crystal  symmetry  method  remark  result  measured
TiS3  P21/m  r2SCAN+rVV10  -  highest phonon at Γ with LO-TO splitting 569 cm⁻¹  -
orthorhombic SiS2  -  optB88-vdW  -  lattice constant a 5.480 Å; lattice constant b 9.588 Å; lattice constant c 5.594 Å  a = 5.564 Å (structure determination, on the paper's own axes)
rocksalt CaSe  #225  r2SCANh  -  calculated band gap 3.1 eV  band gap = 3.85 eV
hexagonal LaBr3  -  rev-vdW-DF2  -  lattice constant a 7.940 Å; lattice constant c 4.504 Å  a = 7.971, c = 4.522 Å
rock-salt RbF  Fm-3m  PBE  -  TO phonon at Γ 132 cm⁻¹  zone-centre TO phonon = 156 cm⁻¹ (infrared reflectivity oscillator fit)
orthorhombic Nb2Bi2SrO9  -  BLYP  the highest polar mode's  TO phonon at Γ 818 cm⁻¹  -
rhombohedral B4C  -  rev-vdW-DF2  -  elastic constant C33 521 GPa; elastic constant C44 142 GPa; elastic constant C66 191 GPa  -
chalcocyanite (CuSO4)  -  r2SCAN+U  -  spin moment of Cu 0.76 μB  ordered moment = 0.83 μB (for Cu, 4.2 K)